Simulation summary

[WC] MgHgS2 in R-3m, +0.5% biaxial strain in the (0001) plane: E(ε) − E(0) = 0.287 meV atom⁻¹, average of the two in-plane principal stresses (tension taken as positive) = 0.381 GPa
[DFT (r2SCAN)] CdMgSTe in Pmm2, #25, under biaxial strain of -0.75% in the (100) plane (remark: without LO-TO splitting): top zone-centre optical mode = 324 1/cm
[vdW-DF3-opt1] HfSeH₂ in R3m, #160, under biaxial strain of -1.5% in the (0001) plane: E(ε) − E(0) = 5.429 meV atom⁻¹, average of the two in-plane principal stresses (tension taken as positive) = -4.796 GPa
[DFT (PBEsol)] K₂Al₂P₂S in C2/m, #12 (remark: doubtful): CBM effective mass = 0.36 m0
[DFT (r2SCAN)] TiTaGaC in P-3m1, #164, at the lattice parameters of HfTaGaC: theoretical band gap = 0.00 eV
[GLLB-SC] Mg2Si in Fm-3m, +1% uniaxial strain along [111]: theoretical minimum direct band gap = 2.477 eV; vs measured: unstrained Mg2Si (fluorite, Fm-3m): smallest direct gap 2.1 eV (Γ15 to Γ1 transition, from optical spectra)
[TM] PdAgN2 in R-3m: density of states N(E) averaged over approximately E_F ± 0.2 eV = 0.889 states/eV per atom, Fermi-surface average of v_F = 2.422 10⁵ m/s
[DFT (PBEsol)] In₆WO₁₂ in R-3, #148, under biaxial strain of +3% in the (0001) plane (remark: without LO-TO splitting): top zone-centre optical mode = 796 1/cm
[HSE03] CdGa₂S₄ in P-42m, #111 (remark: doubtful): harmonic average of the effective mass of holes over crystal directions = 0.874 m0; vs measured: CdGa2S4 (I-4): hole mass 0.59 m_e (single crystal, 10 K, analysis of measured exciton spectra)
[rVV10+SOC] Ba₂HfS₂Se₂ in I4/mmm, #139: compression modulus = 56 GPa
[DFT (PBEsol)] Mg2CdZn3Te6 in P3m1, +1.6% biaxial strain in the (0001) plane: volume per atom = 31.3 Å³ per atom
[DFT (r2SCAN)] Rb₃CuI₂ in Immm, #71, under biaxial strain of +1.5% in the (001) plane: E(ε) − E(0) = 1.184 meV atom⁻¹, average of the two in-plane principal stresses (tension taken as positive) = 0.252 GPa
[rev-vdW-DF2] Lu₃C in Immm, #71: enthalpy of formation = -0.25 eV per atom
[hybrid DFT (HSE06)] VMnGa in I4mm, #107, ε = +1.5% along [001], all other strain components zero: lowest Γ-point phonon frequency excluding acoustic modes (imaginary reported as negative) = 189.4 1/cm
[r2SCAN+D3(BJ)] Au₂Al₂Se₃S in Pm, #6: CBM effective mass = 0.48 m0
[hybrid DFT (HSE06)] Li₂MgZnH₆ in R3, #146, under 6 GPa: volume per atom = 7.9 Å³ per atom
[DFT (r2SCAN)] AgCNS in Pnnm, #58: volume per atom = 20.2 Å³ per atom; vs measured: volume 20.16 Å³/atom (diffraction)
[HLE16] NbV₃O₁₀ in P1, #1: CBM effective mass = 1.12 m0
[SevenNet-l3i5 (machine-learned potential)] CuAg₂SnTe₄ in I-42m, #121: single-crystal elastic constant C44 = 17.08 GPa, ν_H = 0.366, polycrystalline P-wave velocity = 3.015 km/s, transverse elastic wave velocity in the polycrystal = 1.388 km/s, Debye temperature from elastic wave velocities = 146.6 K
[PET-OMAD-S (machine-learned potential)] AgZnAlS₃ in Cm, #8: compression modulus = 72 GPa
[MACE-MPA-0 (machine-learned potential)] Mn₂SnNi₉ in P-3m1, #164: single-crystal elastic constant C44 = 78.46 GPa, ν_H = 0.289, polycrystalline P-wave velocity = 5.874 km/s, transverse elastic wave velocity in the polycrystal = 3.200 km/s, Debye temperature from elastic wave velocities = 465.1 K
[DFT (PBEsol)] In₂AlAs₃ in Cm, #8: lowest Γ-point phonon frequency excluding acoustic modes (imaginary reported as negative) = 13.45 1/cm
[HISS] FeS in P4/nmm, #129, ε = +2% along [100], all other strain components zero: theoretical band gap = 0.00 eV; vs measured: FeS (P-62c): band gap 0.1 eV (p-type)
[WC] Cs2MgGeCl6 in Fm-3m: enthalpy of formation = -1.85 eV per atom
[AM05] MgYScPt₂ in F222, #22: density of states N(E) averaged over approximately E_F ± 0.4 eV = 0.683 states/eV per atom
[DFT (r2SCAN)] In₂AlGaAs₂Sb₂ in Pm, #6: min. In–1NN distance = 2.648 angstrom, first-shell In bond distance (max.) = 2.796 angstrom
[BEEF-vdW] fluorite-type NiSi₂, ε_[110] = +1%, uniaxial: volume per atom = 13.5 Å³ per atom; vs measured: unstrained NiSi2 (Fm-3m): volume 13.17 Å³/atom (diffraction)
[DFT (PBEsol)] Zn₂Ga₃InO₈ in R-3m, #166: CBM effective mass = 0.22 m0
[PET-OMAD-S (machine-learned potential)] HfZr₃Ga₄ in Cm, #8: volume per atom = 18.6 Å³ per atom
[r2SCAN+D4] K2NiF4-type Ca₂SiO₄, ε_[110] = +0.8%, uniaxial: lowest Γ-point phonon frequency excluding acoustic modes (imaginary reported as negative) = 198.1 1/cm, one-third of the trace of the high-frequency dielectric tensor = 3.498, direction-averaged n(0) = 1.870; vs measured: unstrained Ca2SiO4 (β (larnite), P21/c): refractive index 1.715 (at 589 nm)
[RS-DDH] MgCd₃Te₄ in P3m1, #156, ε_[1-100] = +2%, uniaxial: theoretical minimum direct band gap = 1.837 eV
[AM05] Sb2Ti4O11 in C2/m (remark: doubtful): harmonic average of the effective mass of holes over crystal directions = 2.562 m0